{"formula": "CaGe2 (calcium digermanide)", "sg": "P6/mmm", "xc": "r²SCAN", "density of states within about 0.2 eV of the Fermi energy [states/eV per atom]": 0.380, "average Fermi velocity [10⁵ m/s]": 8.205}
{"formula": "HfZrN2", "sg": "P-3m1", "xc": "AM05", "density of states within about 0.4 eV of the Fermi energy [states/eV per atom]": 0.319}
{"formula": "InSbSTe2", "sg": "R3m", "xc": "HSE06@PBE", "remark": "doubtful: the step to a band edge, which was taken from another method's bands, may not hold here", "calculated energy gap [eV]": 0.38}
{"formula": "HgS (mercuric sulfide)", "sg": "P63mc", "xc": "mBJ", "average electron effective mass [m₀]": 0.09, "measured": "HgS (zinc blende, F-43m): electron mass 0.05 m_e"}
{"formula": "Ba2Ti2O5S", "sg": "Pmm2", "xc": "MACE-MPA-0 (machine-learned potential)", "cell volume per atom [Å^3/atom]": 15.5}
{"formula": "Ru", "sg": "Fm-3m", "xc": "SevenNet-l3i5 (machine-learned potential)", "cell volume per atom [Å^3/atom]": 14.0, "measured": "Ru (P63/mmc): volume 13.57 Å³/atom (diffraction)"}
{"formula": "trigonal tellurium", "sg": "P3121", "xc": "PBE+rVV10L", "cell volume per atom [Å^3/atom]": 33.4, "measured": "volume 33.99 Å³/atom (diffraction)"}
{"formula": "HfZrTi2S8", "sg": "Pm", "xc": "GFN1-xTB (tight binding)", "remark": "doubtful: it relaxed to a cell whose proportions differ from the given one's by over 8%", "calculated energy gap [eV]": 0.38}
{"formula": "hexagonal barium titanium oxide", "case": "under uniaxial strain of +2% in the [0001] direction, other dimensions fixed", "xc": "PBE", "average electron effective mass [m₀]": 0.74, "measured": "unstrained BaTiO3 (P4mm): electron mass 6.5 m_e"}
{"formula": "Pb3Ge5", "sg": "P3m1", "xc": "PET-OMat-S (machine-learned potential)", "formation enthalpy [eV per atom]": 0.22}
{"formula": "La2S2Te", "sg": "I4/mmm", "case": "at 4 GPa", "xc": "GW (G0W0@PBE)", "calculated smallest direct gap [eV]": 1.540}
{"formula": "YAlN2", "sg": "P4/mmm", "xc": "PBEsol", "average electron effective mass [m₀]": 0.09}